formula  space group  method  dω/dP of the highest-frequency phonon [cm-1/GPa]  Gruneisen parameter of the highest phonon mode  minimum Grüneisen coefficient of vibrational modes with wavenumbers of at least 50 cm-1  incompressibility [GPa]  measured
Al₃C₂O₅Sc₃  P6₃/mmc, no. 194  r2SCAN  5.1  1.22  0.4  195  -
Sr3Au2  R-3  r2SCAN  3.7  0.80  0.5  29  -
La7Rh3  P63mc  r2SCAN  2.7  0.90  -0.4  45  -
chalcopyrite AGS  I-42d, no. 122  r2SCAN  7.9  1.51  0.47  68  bulk modulus = 66.8 GPa
Be2(BO3)(OH)·H2O  P1  r2SCAN+rVV10  -13.8  -0.23  -1.01  61  -
copper scandium sulfide CuScS₂  P3m1, no. 156  r2SCAN  6.1  1.51  1.26  91  -
CaMn2Sb2  P-3m1  r2SCAN+rVV10  4.3  0.99  0.99  48  bulk modulus = 42 GPa (single crystal, single-crystal XRD in a diamond anvil cell below 5.4 GPa)
LiAl(PO4)(OH)  P-1  r2SCAN  -4.3  -0.14  -0.15  116  -
SbScTe₃  Pnma, no. 62  r2SCAN+rVV10  5.2  0.55  -1.2  27  -
copper gallium aluminum selenide Cu₂GaAlSe₄  I-4, no. 82  r2SCAN  6.4  1.30  -0.9  71  -
Ag₄P₂S₇  C2/c, no. 15  r2SCAN  4.2  0.25  -0.1  33  -
ZnZrO₃ (zinc zirconate)  R-3c, no. 167  r2SCAN  5.4  1.39  -5.6  187  -